Simulation summary

formula, space group, case, theory, V/N [Å3/atom], observed
β-lithium nitride, -, -, GGA-PBEsol, 8.4, Li3N (P6/mmm): volume 11.36 Å³/atom (diffraction)
AlIn4P4Sb, Imm2, "biaxial ε_∥ = -3%, (001) plane", r²SCAN, 25.5, -
Pb2S3, C2/c, -, PET-OMAD-S (machine-learned potential), 24.6, -
Co6NbNi5, Cmmm, -, SevenNet-l3i5 (machine-learned potential), 11.4, -
Cu5S, C2/m, -, GGA-PBEsol, 11.9, -
AlFeGa, Pmmm, -, GGA-PBEsol, 14.6, -
WMo2Ni, R-3m, -, r²SCAN, 14.7, -
InScZnO4, R3m, -2% biaxial strain in the (0001) plane, WC, 12.3, -